Simulation summary

| crystal | symmetry | case | functional | remark | result | experiment |
|---|---|---|---|---|---|---|
| YIr2P2 | - | (100) surface slab, ~8 Å thick, indexed on the ordered crystal's axes, outermost Ir replaced by Pt | HISS | - | calculated VBM–CBM gap 0.0 eV | - |
| ordered Mo0.75W0.25Rh2 | Cm | - | PBEsol | - | mean density of states in a window of roughly ±0.4 eV centred on E_F 0.760 states/eV per atom; G_Hill 158.9 GPa; E_Hill 406.3 GPa; frequency of the highest optical mode at Γ in the computed cell 266.9 1/cm; formation energy referenced to the Cmcm phases of MoRh2 and WRh2 -0.179 meV/atom; Voigt-Reuss-Hill Poisson ratio ν_VRH 0.279 | - |
| (110) Au2Ag12In5 surface | C2/m | thickness t = 13.3 Å | HSE06 | - | electron work function 4.2 eV | - |
| PdRh2S4 | I41/amd | neutral S-on-Rh antisite defect (SRh), periodic cell with 28 atoms | LDA | - | mean density of states in a window of roughly ±0.4 eV centred on E_F 0.501 states/eV per atom | - |
| Sr2RuFeO6 | C2/m | neutral Sr vacancy, 40-atom cell, from the pure elements | r2SCAN | - | E_f 8.6 eV | - |
| silver antimony sulfide | P-1 | Mn substitutional on Ag (MnAg) (2-fold site), site fraction 1/8 | PBEsol | - | substitutional energy 0.4 eV | - |
| (100) TiMoSi4 surface | C2/m | thickness t = 13.5 Å | HSE06 | - | calculated VBM–CBM gap 0.0 eV | - |
| Pt2Pd3 | I4/mmm | Li substitutional on Pd (LiPd) (next to 8 Pd and 4 Pt), site fraction 1/15 | r2SCAN+SOC | - | mean density of states in a window of roughly ±0.4 eV centred on E_F 1.355 states/eV per atom | - |
| V6Cr7 | R-3m | - | HISS | - | mean density of states in a window of roughly ±0.4 eV centred on E_F 0.537 states/eV per atom | - |
| FeCoPd2AsP | I212121 | - | HSE06 | - | ΔE_f -0.2 eV atom⁻¹ | - |
| MgScNO | P4/mmm | Y substituting for Sc, 1 in 8 | HSE06 | - | calculated maximum gap around the Fermi energy 2.003 eV; calculated E_gap (HOMO-LUMO) 2.003 eV | - |
| TiMo3Te8 | Pmm2 | I substitutional on Te (ITe) (site 3 of 4), site fraction 1/16 | r2SCAN+rVV10 | - | substitutional energy -0.6 eV | - |
| RuCo3Ge3Si | R3 | neutral missing Ge atom (VGe), 32-atom host supercell, chemical potentials taken from the elemental phases | r2SCAN | - | E_f 1.1 eV | - |
| Ca2HfZrSb4 | P2/m | Bi substitutional on Sb (BiSb) (next to 3 Ca, 1 Hf and 2 Zr), site fraction 1/16 | r2SCAN+SOC | - | mean density of states in a window of roughly ±0.4 eV centred on E_F 0.221 states/eV per atom | - |
| Zr6CoSe2 | P31m | neutral missing Se atom (VSe), periodic cell with 27 atoms | PBEsol+DMFT | - | maximum PM-phase persistent d-shell moment 0.125 Bohr magnetons; highest instantaneous on-site magnetic moment of the d electrons 1.455 Bohr magnetons | - |
| LiPd2 | Fd-3m | Cu substitutional on Li (CuLi), site fraction 1/8 | r2SCAN | - | a 7.323 angstrom; mean distance between the dopant and its 16 nearest neighbours 3.051 angstrom; change in average atomic volume -0.756 % | - |
| Ba3SrCa2Tc2O12 | P-4 | - | HSE06 | doubtful: it includes the strain energy of another functional's geometry | ΔE_f -2.4 eV atom⁻¹ | - |
| ordered In0.5Ga0.5S | I4/mcm | neutral native S interstitial (S_{i}), periodic cell with 32 atoms | HSE06 | - | mean density of states in a window of roughly ±0.4 eV centred on E_F 0.067 states/eV per atom | - |
| GeSeTe | I212121 | - | HLE16 | - | optical transition energy (median) 3.984 eV | - |
| Y4NiPd2PtAs4 | Pm | - | MACE-MPA-0 (machine-learned potential) | - | cell volume per atom 20 Å3/atom | - |
| (001) orthorhombic SrNbO3 surface | - | thickness t = 5.7 Å | HSE06 | doubtful | mean density of states in a window of roughly ±0.2 eV centred on E_F 0.331 states/eV per atom | - |
| IGZO | R3m | - | HLE16 | - | calculated maximum gap around the Fermi energy 2.953 eV; calculated E_gap (HOMO-LUMO) 2.953 eV | InGaZnO4 (R-3m): band gap 3.27 eV (powder, optical gap) |
| (0001) RbMo3Se3 surface | P63/m | thickness t = 8.9 Å | r2SCAN+D3(BJ)-ATM | - | electron affinity (EA) 4.1 eV | - |
| RuFeIr4 | Pmmm | neutral missing Fe atom (VFe), periodic cell with 36 atoms | r2SCAN | - | average outward relaxation of the first-neighbor shell around the defect -0.027 angstrom; maximum host-atom displacement Δr_max 0.085 angstrom | - |
| (001) HoAu2 surface | I4/mmm | thickness t = 4.5 Å | PBEsol+SOC | - | surface energy γ 1.2 J m⁻² | - |
| Ca6SiGeN6 | R3 | - | PET-OMAD-S (machine-learned potential) | - | compression modulus 95 GPa | - |
| (0001) Ta2Mo5 surface | R-3m | thickness t = 6.4 Å | HSE06 | doubtful | mean density of states in a window of roughly ±0.2 eV centred on E_F 0.639 states/eV per atom | - |
| M-yttrium tantalate | - | As substitutional on O (AsO) (3-fold site), site fraction 1/16 | PBEsol+SOC | doubtful: differences from other cells or methods may come from unequal k-meshes, smearings or other settings | largest local spin magnetic moment μ_spin 0.239 Bohr magnetons | - |
| W3MoS7Se | Pm | two-dimensional (2D) nanosheet, 2-layer slab | PET-OMat-S+D3(BJ) (machine-learned potential) | - | cleavage energy E_cl 0.5 J m⁻² | - |
| Ti2V2C3N | R-3m | - | r2SCAN | - | a 2.980 angstrom; unit-cell parameter c 29.12 angstrom; mass density 5.509 g/cm³; mean nearest-neighbor separation 2.099 angstrom; min. internuclear distance 2.084 angstrom | - |
| (010) LaNiO3 surface | C2/c | thickness t = 5.4 Å | HSE06 | doubtful | calculated VBM–CBM gap 1.3 eV | bulk LaNiO3 (R-3c): band gap 0 eV (a metal, no gap) |
| Ba2MgAg3Zn4 | P-4m2 | neutral Ag-on-Zn antisite defect (AgZn) (site 2 of 3), periodic cell with 30 atoms | SOGGA | - | mean density of states in a window of roughly ±0.4 eV centred on E_F 0.544 states/eV per atom | - |